AFQMC on cohesion (with the RPA's size correction) gives AlGeLiS4 (I-4) an AFQMC cohesive energy of 4.09 eV/atom and a correlation fraction of the cohesive energy (E_coh^corr/E_coh) of 36 %.
AFQMC on cohesion (with the RPA's size correction) predicts that AlSiCN (Pmc21) has an AFQMC cohesive energy of 6.04 eV/atom and a correlation fraction of the cohesive energy (E_coh^corr/E_coh) of 33 %.
AFQMC on cohesion (with the RPA's size correction) gives stannite CZGeS (I-42m) an AFQMC cohesive energy of 3.691 eV/atom and a correlation fraction of the cohesive energy (E_coh^corr/E_coh) of 48 %.
AFQMC on cohesion (with the RPA's size correction) predicts that C2O6SrTl2 (R-3m) has an AFQMC cohesive energy of 5.19 eV/atom and a correlation fraction of the cohesive energy (E_coh^corr/E_coh) of 38 %.
AFQMC on cohesion (with the RPA's size correction) gives double perovskite strontium magnesium tungstate (I4/m) an AFQMC cohesive energy of 6.03 eV/atom and a correlation fraction of the cohesive energy (E_coh^corr/E_coh) of 40 %.
AFQMC on cohesion (with the RPA's size correction) gives BaN8Si6 (Imm2) an AFQMC cohesive energy of 5.936 eV/atom and a correlation fraction of the cohesive energy (E_coh^corr/E_coh) of 37 %.
AFQMC on cohesion (with the RPA's size correction) gives CuZn2AlTe4 (I-42m) an AFQMC cohesive energy of 2.96 eV/atom and a correlation fraction of the cohesive energy (E_coh^corr/E_coh) of 46 %.
AFQMC on cohesion (with the RPA's size correction) predicts that BaSr2Sb2O8 (R-3m) has an AFQMC cohesive energy of 4.86 eV/atom and a correlation fraction of the cohesive energy (E_coh^corr/E_coh) of 43.9 %.
In experiments on BaO (Fm-3m), the cohesive energy is 5.04 eV per atom (with the zero-point motion left in, extrapolated to 0 K, from enthalpies of formation and atomisation). AFQMC on cohesion (with the RPA's size correction) gives rock-salt baria an AFQMC cohesive energy of 5.12 eV/atom and a correlation fraction of the cohesive energy (E_coh^corr/E_coh) of 40.3 %.
AFQMC on cohesion (with the RPA's size correction) predicts that Ga2AlN3 (Cmc21) has an AFQMC cohesive energy of 5.014 eV/atom and a correlation fraction of the cohesive energy (E_coh^corr/E_coh) of 41 %.
AFQMC on cohesion (with the RPA's size correction) gives triclinic CaGe2O5 an AFQMC cohesive energy of 5.28 eV/atom and a correlation fraction of the cohesive energy (E_coh^corr/E_coh) of 39 %.
AFQMC on cohesion (with the RPA's size correction) gives T2-Al2C2Mg an AFQMC cohesive energy of 4.956 eV/atom and a correlation fraction of the cohesive energy (E_coh^corr/E_coh) of 34 %.
AFQMC on cohesion (with the RPA's size correction) gives BaTe2 (barium ditelluride) (I4/mcm) an AFQMC cohesive energy of 3.621 eV/atom and a correlation fraction of the cohesive energy (E_coh^corr/E_coh) of 40 %.
AFQMC on cohesion (with the RPA's size correction) gives Ag2GeO6Te (R3) an AFQMC cohesive energy of 3.901 eV/atom and a correlation fraction of the cohesive energy (E_coh^corr/E_coh) of 56 %.
AFQMC on cohesion (with the RPA's size correction) predicts that CdF6K2Zn (Fm-3m) has an AFQMC cohesive energy of 3.698 eV/atom and a correlation fraction of the cohesive energy (E_coh^corr/E_coh) of 29 %.
AFQMC on cohesion (with the RPA's size correction) gives orthorhombic beryllium silicon nitride an AFQMC cohesive energy of 5.92 eV/atom and a correlation fraction of the cohesive energy (E_coh^corr/E_coh) of 33 %.
AFQMC on cohesion (with the RPA's size correction) predicts that As2Mg2Zn (P3m1) has an AFQMC cohesive energy of 2.67 eV/atom and a correlation fraction of the cohesive energy (E_coh^corr/E_coh) of 48.9 %.
AFQMC on cohesion (with the RPA's size correction) predicts that Al2AsSb (I-42d) has an AFQMC cohesive energy of 3.675 eV/atom and a correlation fraction of the cohesive energy (E_coh^corr/E_coh) of 44 %.
AFQMC on cohesion (with the RPA's size correction) predicts that ScP5 (P21/m) has an AFQMC cohesive energy of 4.10 eV/atom and a correlation fraction of the cohesive energy (E_coh^corr/E_coh) of 56 %.
AFQMC on cohesion (with the RPA's size correction) predicts that AsBe2Ge2P3 (C2) has an AFQMC cohesive energy of 3.91 eV/atom and a correlation fraction of the cohesive energy (E_coh^corr/E_coh) of 44 %.
AFQMC on cohesion (with the RPA's size correction) predicts that Al2MgSe4 (I-4) has an AFQMC cohesive energy of 3.94 eV/atom and a correlation fraction of the cohesive energy (E_coh^corr/E_coh) of 33.9 %.
AFQMC on cohesion (with the RPA's size correction) gives Al2MgS2Te2 (R-3m) an AFQMC cohesive energy of 3.90 eV/atom and a correlation fraction of the cohesive energy (E_coh^corr/E_coh) of 36 %.
AFQMC on cohesion (with the RPA's size correction) gives NaGaS2 (I-42d) an AFQMC cohesive energy of 3.683 eV/atom and a correlation fraction of the cohesive energy (E_coh^corr/E_coh) of 35 %.
AFQMC on cohesion (with the RPA's size correction) predicts that chalcopyrite cadmium silicon diarsenide has an AFQMC cohesive energy of 3.12 eV/atom and a correlation fraction of the cohesive energy (E_coh^corr/E_coh) of 53 %.
AFQMC on cohesion (with the RPA's size correction) predicts that Br4Cu2Hg (I-42m) has an AFQMC cohesive energy of 2.42 eV/atom and a correlation fraction of the cohesive energy (E_coh^corr/E_coh) of 46.1 %.
AFQMC on cohesion (with the RPA's size correction) gives AsCsMg (P4/nmm) an AFQMC cohesive energy of 2.58 eV/atom and a correlation fraction of the cohesive energy (E_coh^corr/E_coh) of 48.6 %.
AFQMC on cohesion (with the RPA's size correction) gives Sc2Se2Te (Immm) an AFQMC cohesive energy of 4.785 eV/atom and a correlation fraction of the cohesive energy (E_coh^corr/E_coh) of 36 %.
AFQMC on cohesion (with the RPA's size correction) gives BeGeN2 (Pna2_1) an AFQMC cohesive energy of 5.11 eV/atom and a correlation fraction of the cohesive energy (E_coh^corr/E_coh) of 40 %.
AFQMC on cohesion (with the RPA's size correction) predicts that SbSeSn (C2/m) has an AFQMC cohesive energy of 3.149 eV/atom and a correlation fraction of the cohesive energy (E_coh^corr/E_coh) of 62 %.
AFQMC on cohesion (with the RPA's size correction) predicts that layered antiperovskite Br3Li7O2 (I4/mmm) has an AFQMC cohesive energy of 3.68 eV/atom and a correlation fraction of the cohesive energy (E_coh^corr/E_coh) of 32 %.
AFQMC on cohesion (with the RPA's size correction) gives BeSeO4 (beryllium selenate) (I-4) an AFQMC cohesive energy of 4.349 eV/atom and a correlation fraction of the cohesive energy (E_coh^corr/E_coh) of 47 %.
AFQMC on cohesion (with the RPA's size correction) predicts that Sr3Al2O6 (I4/mmm) has an AFQMC cohesive energy of 5.78 eV/atom and a correlation fraction of the cohesive energy (E_coh^corr/E_coh) of 32 %.